First-principles data

At the r2SCAN meta-GGA level, LiMnF4 [P21/c, #14] shows a volume of 10.9 Å³/atom.

At the PET-MAD-S 1.6 (machine-learned potential) level, Pt3Ag2 [P-3m1] shows a volume of 16.0 Å³/atom.

According to DFT (PBEsol), GaTaO4 [I41md] has a volume of 10.9 Å³/atom.

At the HISS level, Zr2CrTiMn2 [Cmcm] (remark: doubtful: it relaxed to a cell whose proportions differ from the given one's by over 8%) shows a volume of 15.4 Å³/atom.

At the r2SCAN+D3(BJ) level, Bi2SSeTe [C2/m, #12] shows a volume of 30.2 Å³/atom.

At the PET-OMAD-S (machine-learned potential) level, SrLa2Cu4Ag2 [Amm2, #38] (remark: doubtful: it relaxed to a cell whose proportions differ from the given one's by over 8%) shows a volume of 21.3 Å³/atom.

According to rVV10, InSbS [C2/m, #12] has a volume of 30.2 Å³/atom.

According to r2SCAN meta-GGA, SrHfPt [P4/nmm, #129] has a volume of 27.1 Å³/atom.

According to r2SCAN+D3(BJ), YAgSeTe [C2/m, #12] has a volume of 26.8 Å³/atom.

Experimentally, RbCr5S8 (C2/m) has a volume of 18.40 Å³/atom (diffraction). According to DFT (PBEsol), RbCr5S8 [C2/m, #12] has a volume of 18.1 Å³/atom.

According to r2SCAN meta-GGA, In2Al3P5 [R3m, #160] has a volume of 22.5 Å³/atom.

In the lab, IrSbS (Pca21) shows a volume of 18.23 Å³/atom (diffraction). At the DFT (PBEsol) level, tolovkite (IrSbS) shows a volume of 18.2 Å³/atom.

According to HSE06 hybrid DFT, FeSN [Pmn21] has a volume of 10.4 Å³/atom.

At the PET-MAD-S 1.6 (machine-learned potential) level, YSc3Pt4Ag4 [Cm, #8] shows a volume of 18.5 Å³/atom.

At the HSE06+D3 level, Hf2Se3Te [Pm, #6] shows a volume of 27.0 Å³/atom.

According to DFT (PBEsol), VFeGa [I4mm] has a volume of 12.1 Å³/atom.